Compound & Space group & System & lab value & Functional & Remark & V/N [Å³/atom] \\
\hline
Ta4Os & I4/m & - & - & HISS+SOC & - & 17 \\
Mn2Cr3AlS8 & R-3m & - & - & PET-OMat-S (machine-learned potential) & - & 19 \\
Mn3Si & Fm-3m & - & volume = 11.67 Å³/atom (diffraction) & MACE-MPA-0 (machine-learned potential) & - & 11 \\
CoTi2S4 & C2/m & - & - & PET-OMat-S (machine-learned potential) & - & 16 \\
AuLi2 & Pnma & - & - & MS-PBEl & - & 15 \\
Sb4Te3 & R-3m & -3% uniaxial strain along [11-20] & - & LDA+SOC & doubtful: it relaxed to a cell whose proportions differ from the given one's by over 8% & 30 \\
MoTa$_6$ & I4/mmm & - & - & WC & - & 17 \\
Ga$_3$BN$_3$P & Cm & at p = 9 GPa & - & MACE-MPA-0 (machine-learned potential) & - & 11 \\